First-principles data

Formula; Symmetry; System; lab value; Method; Remark; Bulk modulus B [GPa]
Cd1 Hg1 Te4 Zn2; Pm; -; -; SevenNet-l3i5+D3(BJ) (machine-learned potential); -; 43
YAg3Al2; Cmmm; -; -; PET-OMat-S (machine-learned potential); -; 88
Al1 Pt2; P6_3/mmc; -; -; PET-OMat-S (machine-learned potential); -; 199
HfTaGaC; P-3m1; -; -; PET-MAD-S 1.6 (machine-learned potential); -; 161
Ca1 Cu6 La1 Y1; P6/mmm; -; -; PBEsol; -; 73
Sb1 Sc1; P6_3/mmc; initial structure: NiAs type; Sb1 Sc1 (Fm-3m): bulk modulus = 58 GPa (powder, synchrotron X-ray diffraction under pressure); r2SCAN; -; 70
Al4 Co2 Pd1; Imm2; -; -; PBEsol; -; 145
Ag1 Sn1 Zr1; P-62m; same cell size and shape as ZrAgAl; -; r2SCAN; -; 184
Ag1 Ga1 La2; Fm-3m; -; -; PBEsol; -; 57
Ag1 Au2 Sb1; P4/mmm; -; -; PBEsol; -; 121
CuAgSn6; R-3; -; -; PBEsol; -; 63
Al5 Ni2 Pt1; I4/mmm; -; -; HSE06; -; 156
Hf3TaSiGe; Ama2; -; -; PET-OMat-S (machine-learned potential); -; 148
Pu2InGe; P4/mmm; -; -; PET-OMat-S (machine-learned potential); not the ground state; 52
Hg1 Li1 Rb1 Te2; I-4m2; -; -; PET-MAD-S 1.6 (machine-learned potential); -; 19
Cu1 Ge1 S3 Y1; P2_1/m; -; -; PET-MAD-S 1.6 (machine-learned potential); -; 45
Cu1 Ge2 Ni1 Y1; I-4m2; -; -; MACE-MPA-0 (machine-learned potential); -; 108
Ag1 Bi2 Ca1; P4/nmm; -; -; PET-MAD-S 1.6 (machine-learned potential); -; 45
C28H14Br2N4; P-1; -; -; rVV10; -; 15
Al1 As4 In6 Sb3; R3m; -; -; MACE-MPA-0 (machine-learned potential); -; 52
As1 Sc4 Se4; C2/m; same cell size and shape as Sc4AsTe4; -; PET-OMAD-S (machine-learned potential); -; 28
Re3Si; Fm-3m; -; -; MACE-MPA-0 (machine-learned potential); -; 393
CaCu2Ga; R-3m; -; -; MACE-MPA-0 (machine-learned potential); -; 48
Al1 As1 In1 P1; P3m1; -; -; SevenNet-0 (machine-learned potential); -; 65
Ag1 Fe1 Sc2; P4/mmm; -; -; SevenNet-0 (machine-learned potential); -; 68
ordered AlAs0.25Sb0.75; I-42m; -; -; PET-OMat-S (machine-learned potential); -; 52
Cu1 Rh8; I4/mmm; -; -; PBEsol; -; 276
Co4 Ga3 V1; Cmcm; -; -; PET-OMat-S (machine-learned potential); -; 170
C6 Cl2 F4; P2_1/c; -; -; rVV10; -; 11
Co5 Ni1 Ti6; Immm; -; -; EAM (force field); -; 129
Cl6 Mg1 Ti1; R-3; -; -; HISS; -; 25
Cd3 Hg2 Se4 Te1; Imm2; -; -; PBEsol; -; 49